DFT results

compound & space group & system & experimental value & functional & remark & result \\
\hline
CuInO & Cmme, #67 & - & - & DFT (r2SCAN) & - & density of states within about 0.4 eV of the Fermi energy 0.118 states/eV per atom \\
Ge6Ti9Zr & Amm2, #38 & at 3 GPa & - & DFT (r2SCAN) & - & density of states within about 0.4 eV of the Fermi energy 0.643 states/eV per atom \\
Hf3N8Nb5 & Fmm2, #42 & +3% biaxial strain parallel to (001), zero out-of-plane strain & - & DFT-PBEsol & doubtful: the average over energy may be far from the value at the Fermi level itself, and can even change the other way & density of states within about 0.4 eV of the Fermi energy 0.349 states/eV per atom \\
Ca3CdCu2O6 & P2/m, #10 & - & - & DFT-PBE & - & density of states within about 0.4 eV of the Fermi energy 0.141 states/eV per atom \\
S5SeTe2Zr4 & P3m1, #156 & at 2 GPa & - & DFT (LDA) & - & density of states within about 0.4 eV of the Fermi energy 0.507 states/eV per atom \\
S8Ti3Zr & C222, #21 & -0.5% (001) biaxial strain & - & DFT (r2SCAN) & - & density of states within about 0.4 eV of the Fermi energy 0.132 states/eV per atom; strain energy 0.398 meV per atom; mean biaxial stress (tension positive) -0.424 GPa \\
Ti3C2Si & P63/mmc & - & - & DFT-PBEsol & - & density of states within about 0.4 eV of the Fermi energy 0.303 states/eV per atom \\
MoNbS8Sn2 & Pmm2, #25 & +2.25% (010) biaxial strain & - & PBE+D3(BJ) & - & density of states within about 0.4 eV of the Fermi energy 0.436 states/eV per atom; strain energy 8.715 meV per atom; mean biaxial stress (tension positive) 3.034 GPa \\
Co2Sc3Si3 & Cmcm, #63 & at 10 GPa & - & DFT-PBEsol & - & density of states within about 0.4 eV of the Fermi energy 0.643 states/eV per atom \\
CuPb4Se4S4 & R3m & +2.4% biaxial strain in the (0001) plane & - & PBE+D3 & - & density of states within about 0.4 eV of the Fermi energy 0.506 states/eV per atom \\
C2SiTa & P3m1, #156 & -1% (0001) biaxial strain & - & DFT-PBE & - & density of states within about 0.4 eV of the Fermi energy 0.350 states/eV per atom; strain energy 3.375 meV per atom; mean biaxial stress (tension positive) -4.256 GPa \\
NiCr2O4 & Fd-3m & +4.5% biaxial strain in the (001) plane, other dimensions held & unstrained NiCr2O4 (Fddd): ordered moment 1.83 μB (for Ni, 2 K, neutron powder diffraction) & DFT (r2SCAN) & - & density of states within about 0.4 eV of the Fermi energy 0.370 states/eV per atom; spin polarisation near the Fermi level 100 %; maximum local spin moment 2.887 μB; strain energy 37.87 meV per atom; mean biaxial stress (tension positive) 15.54 GPa \\
La4Rh3 & I-43d, #220 & +1.5% (110) biaxial strain & - & DFT (r2SCAN) & - & density of states within about 0.4 eV of the Fermi energy 0.553 states/eV per atom; strain energy 2.565 meV per atom; mean biaxial stress (tension positive) 1.102 GPa \\
AlTi & Pmm2, #25 & - & - & SCAN & - & density of states within about 0.4 eV of the Fermi energy 0.991 states/eV per atom \\
Al9Co2 & P21/c, #14 & - & - & r2SCAN+rVV10 & - & density of states within about 0.4 eV of the Fermi energy 0.251 states/eV per atom \\
AgLi3O8 & Amm2, #38 & - & - & PBE+D3(BJ) & - & density of states within about 0.4 eV of the Fermi energy 0.350 states/eV per atom \\
HfO8Ti2W & Cmmm, #65 & - & - & BLYP & - & density of states within about 0.4 eV of the Fermi energy 0.490 states/eV per atom; spin polarisation near the Fermi level 32.63 %; maximum local spin moment 0.784 μB \\
Cu2SSe & P3m1, #156 & - & - & DFT-PBEsol & - & density of states within about 0.4 eV of the Fermi energy 0.320 states/eV per atom \\
beta-Cu2O7P2 & - & at 12 GPa & - & DFT-PBEsol & - & density of states within about 0.4 eV of the Fermi energy 0.233 states/eV per atom; maximum local spin moment 0.643 μB \\
HfNTa & Pmn21, #31 & Pmn21 configuration, 42% heteroatomic pairs & - & DFT-PBEsol & - & density of states within about 0.4 eV of the Fermi energy 0.388 states/eV per atom; total energy minus that of the Pm configuration in which 50% of pairs are unlike 4.737 meV per atom \\
Rh & Fm-3m, #225 & - & - & LDA (VWN) & - & density of states within about 0.4 eV of the Fermi energy 1.448 states/eV per atom \\
GaInSe2 & P4/ncc, #130 & - & - & r2SCAN+rVV10 & doubtful & density of states within about 0.4 eV of the Fermi energy 0.087 states/eV per atom \\
HfNb5C5 & Cm & - & - & AM05 & - & density of states within about 0.4 eV of the Fermi energy 0.286 states/eV per atom \\
C2Ge2PbSi3 & P3m1, #156 & same cell size and shape as SnSi3C2Ge2 & - & rev-vdW-DF2 & - & density of states within about 0.4 eV of the Fermi energy 0.249 states/eV per atom \\